DFT (r2SCAN) run on hexagonal Au1 Sn1 Sr1 (P6₃/mmc, no. 194), lattice fixed to that of BaAuSn (remark: doubtful) finished: electrical resistivity at 300 K = 105.5 uOhm cm
DFT (PBEsol) run on hexagonal Rh2 Zr1 (P6₃/mmc, no. 194) finished: electrical resistivity at 300 K = 26.9 uOhm cm
DFT (r2SCAN) run on tetragonal As2 Nb1 Si2 Zr1 (P4mm, no. 99) finished: electrical resistivity at 300 K = 24.3 uOhm cm
DFT (r2SCAN) run on SrMgZnAl2 (Imm2) finished: electrical resistivity at 300 K = 12.2 uOhm cm
DFT (r2SCAN) run on Heusler ScCu₂In finished: electrical resistivity at 300 K = 14.2 uOhm cm
DFT (PBEsol) run on WNi2Au (P4/mmm), on the lattice of WNi2Cu finished: electrical resistivity at 300 K = 7.4 uOhm cm
DFT (PBEsol) run on orthorhombic Lu2 Rh2 Sb1 (Immm, no. 71) finished: electrical resistivity at 300 K = 31.0 uOhm cm
DFT (r2SCAN) run on Pt (Fm-3m) finished: electrical resistivity at 300 K = 10.1 uOhm cm [experimental value: resistivity = 9.8 μΩ cm (293 K, conductivity)]
DFT (r2SCAN) run on tetragonal Hf1 Ru2 Si2 (I4/mmm, no. 139), lattice fixed to that of HfNi₂Si₂ finished: electrical resistivity at 300 K = 15.2 uOhm cm
DFT (PBEsol) run on hexagonal In1 N2 Zn1 Zr4 (P-6m2, no. 187) finished: electrical resistivity at 300 K = 65.0 uOhm cm
DFT (r2SCAN) run on tetragonal Pt2 Si1 (I4/mmm, no. 139), -2% axial strain in the [001] direction finished: electrical resistivity at 300 K = 4.5 uOhm cm [experimental value: Pt2 Si1 (I4/mmm): resistivity = 35.2 μΩ cm (film, 295 K, four-point probe)]
DFT (r2SCAN) run on orthorhombic Ag2 La1 Ni3 (Cmmm, no. 65) finished: electrical resistivity at 300 K = 20.3 uOhm cm
DFT (PBEsol) run on YRh2PtB (P4/mmm) (remark: doubtful) finished: electrical resistivity at 300 K = 14.0 uOhm cm
DFT (r2SCAN) run on hexagonal Au1 N1 Ti3 (P6₃/mmc, no. 194) finished: electrical resistivity at 300 K = 64.8 uOhm cm
DFT (r2SCAN) run on BaIr2Sb2 (I4/mmm) finished: electrical resistivity at 300 K = 54.1 uOhm cm
DFT (PBEsol) run on tetragonal Au1 Pd1 Pt1 Ti1 (I-4m2, no. 119) finished: electrical resistivity at 300 K = 9.9 uOhm cm